Calculations on an isolated sheet of NbSe<sub>2</sub> (niobium diselenide) (ε<sub>xx</sub> = +3%, other strain components zero, x ∥ shortest lattice vector) with PET-OMAD-S (machine-learned potential) yield a ΔE vs. the undeformed cell of 5.430 meV atom⁻¹ and a uniaxial stress as force per unit width (positive for tension) of 1.759 N/m.
Calculations on Ba<sub>4</sub>HfZr<sub>3</sub>O<sub>12</sub> [Im-3m, #229] with DFT (PBE) (remark: doubtful) yield a hole effective mass (harmonic mean over directions) of 1.171 mₑ.
With DFT (PBE), we obtain for Pb2GaVO6 [P4/mmm] (at 4 GPa) an average volume per atom of 12 Å³/atom.
Calculations on Sr<sub>2</sub>CaGa<sub>3</sub>Sn<sub>3</sub>H<sub>3</sub> [R3, #146] with PW91 yield a calculated lowest direct band-gap energy E<sub>dir</sub> of 0.643 eV.
Calculations on Ca<sub>2</sub>WTeO<sub>8</sub> [I-4, #82] with DFT (r2SCAN) yield a calculated band gap of 3.6 eV.
Calculations on WMoSe4 [P21/m] (+2.4% uniaxial strain along [100]) with r2SCAN+rVV10 yield a ΔE vs. the undeformed cell of 7.048 meV atom⁻¹ and an applied uniaxial stress (σ > 0 for tension) of 4.450 GPa.
Calculations on Al<sub>3</sub>PAs<sub>2</sub> [P3m1, #156] with PBE+D3(BJ) yield a heat of formation of -0.5 eV per atom.
With DFT (PBE), we obtain for zinc-blende SnGe (remark: doubtful) a density of electronic states g(E) within roughly 0.2 eV on either side of the Fermi level of 0.041 states/eV per atom.
With DFT (PBE), we obtain for BaSrGe<sub>2</sub>O<sub>6</sub> [P4/mmm, #123] (remark: without LO-TO splitting) a top zone-centre optical mode of 633 cm⁻¹.
Calculations on TaVSi<sub>4</sub> [P2, #3] with DFT (PBE) yield a calculated band gap of 0.0 eV.
With GFN1-xTB (tight binding), we obtain for WMoS<sub>3</sub>Se [R3m, #160] an electron effective mass of 0.78 mₑ.
With r2SCAN+rVV10, we obtain for GaBN<sub>2</sub> [Pmm2, #25] (external pressure of 1.5 GPa) a lattice parameter a of 2.770 Å, a unit-cell edge length b of 6.127 Å, a unit cell dimension c of 5.057 Å, a ρ of 4.201 g/cm^3, a mean nearest-neighbour distance of 1.539 Å and a shortest N nearest-neighbour distance of 1.402 Å.
Calculations on MoRe [Pm-3m, #221] (external pressure of 16 GPa) with DFT (PBE) yield a ρ of 15.98 g/cm^3, a mean nearest-neighbour distance of 2.670 Å and a smallest separation between any molybdenum atom and another atom of 2.670 Å.
Calculations on HfZr<sub>2</sub>Ti<sub>3</sub>N<sub>6</sub> [Cm, #8] (under biaxial strain of -3% in the (001) plane) with MACE-MPA-0 (machine-learned potential) yield an average volume per atom of 10 Å³/atom.
With GW (G0W0@PBE), we obtain for monoclinic zinc tungstate a calculated lowest direct band-gap energy E<sub>dir</sub> of 4.345 eV.
With SevenNet-0+D3(BJ) (machine-learned potential), we obtain for BaSrTi2O6 [P4/mmm] a heat of formation of -3.2 eV per atom.
With PET-OMat-S (machine-learned potential), we obtain for hcp cobalt [P6<sub>3</sub>/mmc, #194] (under biaxial strain of +2.4% in the (0001) plane) an average volume per atom of 11 Å³/atom. When unstrained Co (P63/mmc) is measured, the volume is 11.08 Å³/atom (diffraction).
Calculations on L12 Fe<sub>3</sub>Ni (cell parameters taken from Fe<sub>3</sub>Pt) with DFT (PBEsol) (remark: doubtful: the cells may be in different spin or electronic states, so their differences needn't come from the stated change) yield a net magnetization of 1.9 μB/atom.
Calculations on Rb<sub>2</sub>MnOF<sub>4</sub> [Cmcm, #63] with PBE+U yield a lattice parameter a of 6.144 Å, a unit-cell edge length b of 14.65 Å and a unit cell dimension c of 6.690 Å.
With PW91, we obtain for Na<sub>3</sub>AuO [Pm-3m, #221] a VRH Poisson's ratio of 0.237, a longitudinal wave speed c<sub>L</sub> in a polycrystal of 3.524 km/s, an isotropic aggregate V<sub>S</sub> of 2.070 km/s and a θ<sub>D</sub> from elastic constants of 253.1 K.
Calculations on Pb<sub>2</sub>ZrSnO<sub>6</sub> [Amm2, #38] (-2.25% (100) biaxial strain, out-of-plane dimension fixed) with PET-OMAD-S (machine-learned potential) yield a ΔE vs. the undeformed cell of 16.07 meV atom⁻¹ and an average of the two in-plane principal stresses (tension taken as positive) of -8.709 GPa.
Calculations on W3Se4Te2 [P3m1] (on the lattice of Pt3Se4Te2) with optB88-vdW (remark: doubtful) yield a density of electronic states g(E) within roughly 0.2 eV on either side of the Fermi level of 0.765 states/eV per atom.
Calculations on NbTaMo2 [Fm-3m] (-3% biaxial strain in the (001) plane) with DFT-LDA yield a density of electronic states g(E) within roughly 0.2 eV on either side of the Fermi level of 0.564 states/eV per atom.
With SevenNet-0 (machine-learned potential), we obtain for KBaI<sub>2</sub>Br [P4/mmm, #123] a c<sub>44</sub> of 1.36 GPa and a VRH Poisson's ratio of 0.400.